Simulation summary

Compound & Space group & System & Theory & Remark & Theoretical direct gap E$_g$,dir [eV] & expt. \\
\hline
Sn$_4$AsF$_4$Cl & Cm, No. 8 & at 3 GPa & hybrid DFT (HSE06) & doubtful: the step to a band edge, which was taken from another method's bands, may not hold here & 0.595 & - \\
LaScB$_2$Se$_6$ & R$\bar{3}$, No. 148 & on the lattice of LaScB2S6 & DFT (r2SCAN) & - & 2.051 & - \\
HfS2 & - & sheet & DFT-LDA & - & 1.885 & - \\
rhombohedral Al$_4$C$_3$ & - & +2.4% uniaxial strain along [1-100], other dimensions held & DFT (PBE) & - & 1.921 & - \\
Tl$_2$O & - & sheet & DFT (r2SCAN) & - & 1.262 & - \\
Al$_3$P$_2$As & P3m1, No. 156 & -2.4% biaxial strain in the (0001) plane & PW91 & - & 2.383 & - \\
ordered Cd$_{0.75}$Zn$_{0.25}$Se & Pm, No. 6 & +1.6% uniaxial strain along [100] & DFT-LDA & - & 0.430 & - \\
chalcopyrite MgGeP$_2$ & - & - & HSE06@PBE & - & 2.151 & MgGeP2 (sphalerite, F-43m): band gap = 2.0 eV \\
α-quartz SiO2 & P3221 & +1% uniaxial strain along [0001] & PBE0@PBE & - & 8.575 & unstrained SiO2 (P42/mnm): optical gap = 8.75 eV (single crystal, 290 K, optical absorption threshold) \\
BaHfO2F2 & R3m & - & HSE06@PBE & - & 6.373 & - \\
InAlO3 & Imma & +2% biaxial strain in the (010) plane & GW (G0W0 from PBEsol) & - & 2.828 & - \\
CuGaSSe & Cc, No. 9 & +1.5% biaxial strain in the (001) plane, other dimensions held & PBE+D4 & - & 0.164 & unstrained CuGaSSe (I-42d): optical gap = 1.92 eV (temperature not clearly stated, probably 77 K, absorption) \\
Pb$_2$SnTiO$_6$ & P4/mmm, No. 123 & - & PW91 & - & 2.261 & - \\
LaYLu$_2$O$_6$ & Pm, No. 6 & -1% uniaxial strain along [100] & HSE06@PBE & - & 5.374 & - \\
YAl$_5$N$_6$ & P3m1, No. 156 & +4.5% biaxial strain in the (11-20) plane & HSE06@PBE & - & 3.546 & - \\
Ga$_3$PAsSb & Cm, No. 8 & - & DFT-LDA & - & 0.273 & - \\
Sc$_2$GaAlO$_6$ & R3, No. 146 & - & GW (G0W0 from PBEsol) & - & 7.004 & - \\
AlIn2GaAs4 & P-42m & - & HSE06@PBE & - & 0.974 & - \\
ordered Hf$_{0.75}$Zr$_{0.25}$Se$_2$ & - & sheet, +3% uniaxial strain along a shortest lattice vector & HSE03 & - & 1.113 & - \\
Ca2ZnN2 & I4/mmm & +0.8% biaxial strain in the (001) plane & DFT (PBE) & - & 1.015 & unstrained Ca2ZnN2 (crystalline Ca2ZnN2, I4/mmm): smallest direct gap = 1.9 eV (powder) \\
ordered Ge$_{0.75}$Si$_{0.25}$O$_2$ & P2/m, No. 10 & at 10 GPa & PBE0@PBE & - & 5.515 & - \\
cubic BAs & F-43m & +2.25% shear strain between [110] and [001] & hybrid DFT (HSE06) & - & 3.873 & unstrained BAs (zinc blende, F-43m): smallest direct gap = 4.12 eV (300 K, spectroscopic ellipsometry) \\
ordered WS$_{1.75}$Se$_{0.25}$ & Pm, No. 6 & - & rev-vdW-DF2 & - & 1.355 & - \\
Al$_4$B$_3$P$_7$ & Cm, No. 8 & - & HSE06@PBE & - & 1.673 & - \\
ZrO2 & P42/nmc & - & PW91 & - & 3.983 & ZrO2 (tetragonal, P42/nmc): smallest direct gap = 5.87 eV (film, nanostructure, 5 nm layers in Al2O3 nanolaminate, Al2O3 absorption subtracted, optical transmission and reflection) \\
Ga2B3N3P2 & Cm & at 15 GPa & PBE0@PBE & - & 3.387 & - \\
Sn$_4$Ge$_2$SeTe$_5$ & P3m1, No. 156 & - & hybrid DFT (HSE06) & - & 0.628 & - \\
Sn4S7Se & Cm & - & PBE+D3(BJ) & - & 1.124 & - \\
Y$_3$Ga$_2$Al$_3$N$_8$ & Cm, No. 8 & on the lattice of Y3Sc2Al3N8 & DFT (PBEsol) & - & 1.135 & - \\
Na2SO4 & Cmcm & - & DFT (PBE) & - & 5.139 & - \\
NbSbO$_5$ & Cc, No. 9 & - & optB88-vdW & - & 2.055 & - \\
Cu3NbSe2S2 & Cmm2 & +1% biaxial strain in the (001) plane, other dimensions held & DFT (r2SCAN) & - & 2.059 & - \\